DFT results

| crystal | space group | system | functional | remark | result | experiment |
|---|---|---|---|---|---|---|
| TiO | P-62m | - | rev-vdW-DF2 | - | V/N 10.3 Å^3/atom | TiO (Fm-3m): volume 9.89 Å³/atom (diffraction) |
| CoSi | P2_13, cubic | freestanding 0.66 nm thick membrane with (100) surface orientation, made, 12 atomic planes, top and bottom Co/Si-terminated and truncated 0.87 Å above the next Co/Si plane, ordered N adatoms on the top face at a coverage of 5.2 nm⁻², 300 K, in-plane transport along the better-conducting <100> axis | PBEsol on rescaled r2SCAN geometries | not checked against measurements; functionals differ widely on its moments | ballistic conductance per unit width G/W 2.50 G₀/nm; Sharvin conductance per unit area 0.294 ×10¹⁵ S/m²; specific ballistic conductance (G/A) divided by its bulk value 3.89; conductivity normalised by its bulk value at the same constant τ 2.51; G↑/(G↑ + G↓) in the ballistic limit (↑ = majority spin) 46 %; ballistic conductance normalized to the clean-film value in the same crystallographic direction 0.733 | - |
| Cu native-oxide surrogate, Cu2O(100) with 5.6 bridging OH per square nanometer | - | (1,3-cyclohexadiene)(p-cymene)ruthenium adsorbed, 1.43 nm² surface unit cell | transition-state theory on optB88-vdW//r2SCAN+rVV10 | not checked against measurements; crowded by its periodic images | Arrhenius activation energy of molecular desorption at 250 °C 1.24 eV; log10 of the molecular desorption rate constant in s⁻¹ at 150 °C 3.4; log10 of the molecular desorption rate constant in s⁻¹ at 250 °C 6.3; log10 of the molecular desorption rate constant in s⁻¹ at 350 °C 8.2; log10 of the molecular desorption rate constant in s⁻¹ at 450 °C 9.5 | - |
| the gas-phase dissociative electron attachment e⁻ + AsH(vinyl) → As(vinyl)⁻ + H | - | - | PBE0-D3(BJ)//ωB97X-D3(BJ) | not checked against measurements | thermodynamic threshold energy at 0 K 1.82 eV | - |
| the gas-phase dissociative ionization e⁻ + pyridazine → C4H3N2⁺ (SMILES [c]1ccnnc1) + H + 2 e⁻ | - | - | r2SCAN-D4//ωB97X-D3(BJ) | - | thermodynamic threshold energy at 0 K 12.63 eV | - |
| otherwise H-covered 4H-SiC(0001) | - | reaction SiH3* + H* → SiH2* + H2(g) (elimination from an adsorbed fragment; the group's H leaves with the other site's H, and its Si atom bonds to that site) at two neighbouring top atoms (Si-SiH3 and Si-H), 0.98 nm² cell | r2SCAN+rVV10 | - | length of the new Si-Si bond in the product 2.45 Å | - |
| a-HfO2 (6.7 OH/nm²) | - | inhibitor layer of pivalic acid (bound by tBuCOOH + OH* → C5H9O2* + H2O), 1.19 nm² surface unit cell | optB88-vdW//r2SCAN+rVV10 | r2SCAN+rVV10 missed its lab check on layers' densities and losses; one patch of a glass that a learned potential made | θ_sat, until sites run out or further molecules gain over 1.0 eV less than the first 3.3 molecules per nm² | - |
| interstitial C at the 31° (-5 -3 4)/(-3 2 1) asymmetric grain boundary in θ-CuAl2 | - | rank 31 among 95 sites, lowest MLIP energy first, solute density 0.91 nm⁻² | LAK + Landauer transport | the same calculation in r2SCAN missed its lab check on pure metals' clean boundaries | excess specific resistance relative to the clean boundary 0.142 fΩ m²; specific resistance 1.18 fΩ m²; mean electron reflection probability for incidence from the (-5 -3 4) grain 52.9 %; mean electron reflection probability for incidence from the (-3 2 1) grain 51.5 %; area-normalized Landauer conductance 0.4440 ×10¹⁵ S/m² | - |
| the gas-phase reaction RhCp(CO)2 → RhCp(CO) + CO | - | - | a collision-limit estimate on CCSD(T)//PBE0-D3(BJ) with Lindemann falloff | not checked against measurements; a ground state's spin is unsure | log10 of the upper-bound rate coefficient in s⁻¹ (300 °C, 100 Pa N2 buffer gas) -2.6 | - |
| interstitial O2 in amorphous InGaZnO_x (In:Ga:Zn = 1:4:1) | - | site bordering a void, geometry at charge 0: spin-triplet O2, both O atoms without metal bonds | DD-PBE0 | a learned potential made the glass; not checked against measurements, and a related check on crystals missed; one site in one model | trap depth Ec − Et (0/2-) 1.18 eV; trap depth Ec − Et (0/-) 1.42 eV; trap depth Ec − Et (-/2-) 0.93 eV | - |
| surface decomposition of AlHI* to AlH* + I* on the Al termination of Al3Ta(110) | - | - | rev-vdW-DF2 | this method missed its lab check | energy barrier for the surface reaction from the adsorbed initial state 0.38 eV | - |
| a-Si2N2O | - | reaction Si-N + H2 → Si-H + H-N of one molecule with one Si-N bond, site-averaged over 3 representative bonds | PBE0-D3(BJ) on r2SCAN+rVV10 geometries | the same calculation in r2SCAN+rVV10 missed its lab check on reaction energies; a learned potential made the glass; at some sites the attacked bond doesn't fully break | ΔEr with respect to the isolated gas molecule and the empty glass host (exothermic if < 0) 1.68 eV | - |
| vacancy of B in free-standing monolayer h-BN | - | - | HSE06 | - | favoured charge state q for EF in the middle of the gap -1 e; most positive thermodynamically stable charge 0.00 e; minimum stable defect charge q_min -1 e | - |
| H_i defect in amorphous In-Ga-Zn oxide, cation ratio In:Ga:Zn = 3:1:2 | - | - | HSE06 (relaxed in HSE06) | a learned potential made the glass; the activation energy is too high, to judge by measurements | standard deviation among samples of the long-range migration barrier measured from the deepest site, charge +1 0.16 eV | - |
| amorphous multicomponent oxide with In, Ga and Zn cations in a mole ratio of 2:3:1 | - | Ga atom (bonded to 4 O; 3.98 Å from the defect) at an O vacancy holding one H (charge +1; as H on metal; the missing O was bonded to 2 In, 1 Ga and 1 Zn; nearest metals Ga at 1.8 Å, In at 2.1 Å, Zn at 2.5 Å, In at 2.5 Å and In at 3.6 Å) | r2SCAN | not checked against measurements; a learned potential made the glass; without the cell's charged background, about 0.2 eV higher per unit of positive charge; with the core hole its sign may differ | Ga 1s binding energy shift in the initial-state approximation, relative to the Ga mean in the pristine film 0.25 eV; Ga 1s binding energy shift without final-state effects, relative to the same atom in the absence of the defect 0.14 eV | - |
| pristine (001) facet of C54-type TiSi2 | - | B atom (in B2H6; bonded to 3 H, and to Si and Ti of the surface) of reacted B2H6 (rearranged), θ = 0.64 nm⁻² | PBEsol ΔSCF on r2SCAN+rVV10 geometries | its lab check passed, but had no case like this; the thin slab distorts; the surface is metastable, as it has a lower form; other products may be lower | binding energy Eb of the boron 1s level with respect to the Fermi energy after calibration to one experimental line 189.09 eV | - |
| aqueous equilibrium [GaCl4]⁻ + Cl⁻ ⇌ [GaCl5]²⁻ | - | - | r2SCAN-D4/SMD//B3LYP-D4 with no outer waters | the same calculation in ωB97M-V/SMD missed its lab check; the method's mean absolute error on like measurements is 8.8 log units | common logarithm of the equilibrium binding constant at 25 °C -7.3 | - |
| gas-phase reaction ScCl2I → ScCl2 + I | - | - | a collision-limit estimate on PBE0-D3(BJ) | not checked against measurements | log10(k∞,max/s⁻¹) at 200 °C -22.0; log10(k∞,max/s⁻¹) at 300 °C -15.3; log10(k∞,max/s⁻¹) at 400 °C -10.6 | - |
| α-cristobalite SiO2(101) with a single-silanol density of 4.9 nm⁻² | - | band of the Si-O stretch of OH bonded to Hf and Si (mixed with the motion of the slab's own bonds; one mode per cell) at the reacting site after the step Hf-O-H* + SiH3(NiPr2) → Hf-O-SiH3* + HNiPr2 (earlier: HfCl4 binds at O-H and loses Cl as HCl, then H2O replaces the grafted group's Cl with OH, releasing HCl (three times)), 1.6 nm² supercell | r2SCAN+rVV10 | not checked against measurements; the product may have lower forms | IR intensity per cell with the field normal to the surface 89 km/mol | - |
| deposition of solid Mo from gaseous Mo(C6H6)2 and HCOOH by Mo(C6H6)2 + 12 HCOOH → Mo + 24 CO + 18 H2, with all other species gaseous | - | - | ωB97M-V with measured sublimation enthalpies | this method missed its lab check | enthalpy of reaction at 298 K 16.93 eV | - |
| gaseous Al2(NEt2)2H4 | - | from the crystal with space group P21/c, 2 formula units per primitive cell | rev-vdW-DF2 | - | net dipole moment 0.00 D; harmonic frequency of the softest vibrational mode 7 cm^-1; average Al–N bond length 1.975 angstrom | - |
| wurtzite-type Al0.75Sc0.25N containing Zr at 6.25% of cation sites and charge-balancing cation vacancies at 2.08% of cation sites | - | unstressed, disorder represented by a single Al32Sc12Zr3N48 quasirandom cell | LDA | not checked against measurements | lattice constant a 3.260 angstrom; cell length c 4.858 angstrom | - |
| TiC | Fm-3m, cubic | vacancy-mediated Ag diffusion, substitutional on the Ti site, paired with V_Ti | RPBE on r2SCAN geometries | the same calculation in r2SCAN missed its lab check; a lower path may be missing | diffusion activation energy at constant vacancy concentration 3.19 eV | - |
| Si(110) slab with the remaining surface sites capped by H atoms | - | reaction SiH2CH3* + H* → SiH2* + CH4(g) (elimination from an adsorbed fragment; the group's CH3 leaves with the other site's H) at two bonded surface atoms (Si-SiH2CH3 and Si-H), 1.25 nm² surface cell | HSE06-D3(BJ)//r2SCAN+rVV10 | not checked against measurements | reaction energy (to the separated products, at the best site found) 1.49 eV | - |
| HCl adsorbate on a fluorinated anatase TiO2(101) slab with 5.2 nm⁻² terminal F and 5.2 nm⁻² bridging F | - | coverage 0.86 × 10¹⁴ cm⁻², molecular state | rev-vdW-DF2//r2SCAN+rVV10 | not checked against measurements | adsorption energy (negative if bound) -0.17 eV | - |
| bare Cu(111) slab | - | bis(cyclopentadienyl)ruthenium adsorbed on a full inhibitor layer of 3-hexyne (bound by hexyne → C6H9* + ½ H2; 2.7 per nm²), 1.48 nm² surface unit cell, gas-phase pressure of 10 Pa | transition-state theory on r2SCAN+rVV10 | not checked against measurements; with estimated vibrations | log₁₀ of the equilibrium fractional surface coverage of the undissociated molecule at 250 °C, reactions excluded -7.4 | - |
| beta-WB | Cmcm, orthorhombic | - | RPBE + Boltzmann transport | the same calculation in r2SCAN missed its lab check | phonon-limited electron mean free path at 295 K along the a axis, calculated as ρλ divided by the phonon-limited resistivity 4.76 nm; EMFP at 295 K, ∥ b (ρλ product / phonon-limited resistivity) 5.51 nm; electron mean free path λ along c at 295 K, from the ρλ product and the phonon-limited resistivity 4.49 nm; current-weighted electron mean free path along the a axis at 295 K 5.19 nm; b-axis electron mean free path at 295 K (current-weighted average) 6.11 nm; λe along c (current-weighted, T = 295 K) 5.31 nm | - |
| HfF4(100) surface | - | reaction Hf(CH3COO)2* + 2 F* → Hf vacancy + HfF2(CH3COO)2(g) at a top Hf atom (originally bonded to 6 F), surface unit cell of 1.52 nm² | r2SCAN+rVV10 | not checked against measurements | desorption energy of the etching product 5.06 eV | - |
| GaAs (F-43m) with Zn on 3.12% of the Ga sites (6.9×10²⁰ cm⁻³) | - | periodic array of neutral dopants, at the undoped r2SCAN lattice, no spin-orbit coupling | HSE06 on r2SCAN geometries | this method missed its lab check | blue shift of the absorption edge 0.401 eV; free-hole optical mass m_opt 0.402 m₀; Drude plasma frequency 1.53 eV | - |
| a regular O atom near the interface of amorphous HfO2 on amorphous InGaZnO4 | - | 2.0 Å into the amorphous InGaZnO4 from interface 2, total charge +1, reaction: O-H → H on another O, sought towards the channel's middle | r2SCAN + transition-state theory with a kT/h prefactor | one path at one site in one model; may include a change elsewhere in the stack; more than one step, with one saddle converged; not checked against measurements | lg(kf/s⁻¹), ZPE-corrected, at 125 °C 2.6; lg(kf/s⁻¹), ZPE-corrected, at 400 °C 7.0; decadic logarithm of the ZPVE-corrected rate constant of the reverse reaction in s⁻¹ at 125 °C -2.5; decadic logarithm of the ZPVE-corrected rate constant of the reverse reaction in s⁻¹ at 400 °C 4.0 | - |
| zincblende Ge0.5Si0.5 | - | interstitial F (F_i), modeled as ordered, charge state q = -1 | r2SCAN | - | interatomic distance r between F and its 4th–6th closest Ge atoms 2.93 angstrom; bond-stretching force constant k between F and its 4th through 6th closest Ge atoms 0.7 eV/Å² | - |
| bixbyite In2O3 | - | substitutional Co impurity at the In site (CoIn), charge +1, spin 1/2, on the In site with 6 O at a mean 2.18 Å, about S6 symmetry, nucleus: Co with 6 O at 1.94 Å, part of the defect and with the most spin | HSE06 | not checked against measurements | cobalt-59 electric quadrupole coupling constant eQV_zz/h 125 MHz; electric field gradient asymmetry parameter 0.00 | - |